{"formula": "w-BN", "experiment": "BN (hexagonal, P63/mmc): band gap = 6.4 eV (approximate)", "xc": "GW (G0W0@PBE)", "calculated energy band gap [eV]": 6.74}
{"formula": "orthorhombic In2AuGaP4", "sg": "Pmm2", "case": "-2.4% biaxial strain in the (100) plane", "xc": "DFT-LDA", "calculated energy band gap [eV]": 0.00}
{"formula": "cubic ordered Cs0.5Rb0.5CdF3", "sg": "Fm-3m", "case": "-2% uniaxial strain along [111]", "xc": "RPBE", "calculated energy band gap [eV]": 3.37}
{"formula": "orthorhombic LuAlHfO5", "sg": "Amm2", "xc": "HSE06@PBE", "calculated energy band gap [eV]": 5.60}
{"formula": "half-Heusler NbFeSb", "case": "+4.5% uniaxial strain along [001]", "experiment": "unstrained NbFeSb (F-43m): band gap = 0.51 eV (at an unstated temperature, from high-temperature transport measurements)", "xc": "GW (G0W0@PBEsol)", "calculated energy band gap [eV]": 0.27}
{"formula": "orthorhombic ordered Cd0.4Zn0.6Se0.8Te0.2", "sg": "Imm2", "case": "+1.5% biaxial strain in the (001) plane", "xc": "HSEsol", "calculated energy band gap [eV]": 1.30}
{"formula": "orthorhombic ordered W0.25Mo0.75S2", "sg": "Imm2", "case": "-1.5% biaxial strain in the (010) plane", "xc": "PBE+D3(BJ)", "calculated energy band gap [eV]": 0.84}
{"formula": "wurtzite CdSe", "case": "+0.8% biaxial strain in the (11-20) plane", "experiment": "unstrained CdSe (hexagonal, P63mc): band gap = 1.74 eV", "xc": "HSE06@PBE", "calculated energy band gap [eV]": 1.36}
{"formula": "InAl5As6", "sg": "P3m1", "xc": "PBE0", "calculated energy band gap [eV]": 2.32}
{"formula": "cubic CdS", "sg": "F-43m", "case": "on the lattice of CdSe", "experiment": "unstrained CdS (greenockite, P63mc): band gap = 2.4 eV", "xc": "GW (G0W0@PBE)", "calculated energy band gap [eV]": 1.35}
{"formula": "cubic HfSiO4", "sg": "F-43m", "experiment": "HfSiO4 (amorphous): band gap = 6.0 eV", "xc": "GW (G0W0@PBE)", "calculated energy band gap [eV]": 6.93}
{"formula": "monoclinic ordered Zn0.25Cd0.75S", "sg": "Cm", "case": "P1 order with 46% unlike pairs", "xc": "HSE", "calculated energy band gap [eV]": 2.41}
{"formula": "ordered Zr0.5Ti0.5Se2", "case": "two-dimensional (2D) nanosheet, -1% biaxial strain in its plane", "xc": "DFT-LDA", "calculated energy band gap [eV]": 0.00}
{"formula": "Ba2TiSnO6", "sg": "P4/mmm", "case": "at 2.5 GPa", "xc": "DFT-LDA", "calculated energy band gap [eV]": 1.89}
{"formula": "beta-Ge3N4", "sg": "P6_3/m", "xc": "HSE03", "calculated energy band gap [eV]": 3.25}
{"formula": "CdMg4O5", "sg": "I-4m2", "case": "-2.4% biaxial strain in the (001) plane, other dimensions held", "xc": "B3LYP", "calculated energy band gap [eV]": 3.88}
{"formula": "tetragonal Bi2O2Se", "sg": "I4/mmm", "xc": "WC", "calculated energy band gap [eV]": 0.44}
{"formula": "hexagonal MoRe3", "sg": "P-6m2", "xc": "SCAN", "calculated energy band gap [eV]": 0.00}
{"formula": "trigonal ordered Cd0.5Zn0.5O", "sg": "P3m1", "case": "+2% biaxial strain in the (0001) plane", "xc": "rSCAN", "calculated energy band gap [eV]": 0.39}
{"formula": "tetragonal Zn4CBr4", "sg": "I4/mmm", "xc": "GGA-PBE", "calculated energy band gap [eV]": 0.00}
{"formula": "orthorhombic IrMoO5", "sg": "Amm2", "case": "-1.6% biaxial strain in the (001) plane", "xc": "GGA-PBEsol", "calculated energy band gap [eV]": 0.00}
{"formula": "trigonal Ge2SbScTe5", "sg": "P3m1", "xc": "rev-vdW-DF2", "calculated energy band gap [eV]": 0.41}
{"formula": "trigonal ordered HfS0.5Se1.5", "sg": "P3m1", "case": "-1% biaxial strain in the (0001) plane", "experiment": "unstrained HfS0.5Se1.5 (alloy, P-3m1): band gap = 1.35 eV (300 K, optical absorption edge)", "xc": "r²SCAN+rVV10", "calculated energy band gap [eV]": 0.62}
{"formula": "gamma-Si3N4", "sg": "Fd-3m", "case": "-2.4% biaxial strain in the (001) plane", "experiment": "unstrained Si3N4 (cubic spinel, Fd-3m): band gap = 4.8 eV (powder, soft X-ray absorption and emission spectroscopy)", "xc": "HSE06@PBE", "calculated energy band gap [eV]": 4.63}
{"formula": "orthorhombic ordered Ge1.5Si1.5N4", "sg": "Imm2", "xc": "HSE06@PBE", "calculated energy band gap [eV]": 3.42}
{"formula": "tetragonal ordered Sn0.5Ge0.5S", "sg": "P4/mmm", "xc": "DFT-LDA", "calculated energy band gap [eV]": 0.00}
{"formula": "cubic KF", "sg": "Fm-3m", "experiment": "band gap = 10.7 eV (rocksalt)", "xc": "HSE06@PBE", "calculated energy band gap [eV]": 8.39}
{"formula": "Si2CGe", "sg": "Pmn21", "case": "+1.5% biaxial strain in the (001) plane, other dimensions held", "xc": "GFN1-xTB (tight binding)", "remark": "doubtful: it relaxed to a cell whose proportions differ from the given one's by over 8%", "calculated energy band gap [eV]": 0.00}
{"formula": "tetragonal TiVO4", "sg": "I4_1md", "case": "+2.25% biaxial strain in the (001) plane, other dimensions held", "xc": "GGA-PBEsol", "calculated energy band gap [eV]": 0.00}
{"formula": "cubic ordered Ge2.5Si0.5N4", "sg": "F-43m", "xc": "HSE06@PBE", "calculated energy band gap [eV]": 3.04}
{"formula": "hexagonal Na6SiS", "sg": "P-6m2", "xc": "GGA-PBE", "calculated energy band gap [eV]": 0.00}
{"formula": "tetragonal ordered Li3OCl0.5Br0.5", "sg": "P4/mmm", "case": "+1% biaxial strain in the (001) plane", "xc": "HSE06@PBE", "calculated energy band gap [eV]": 6.16}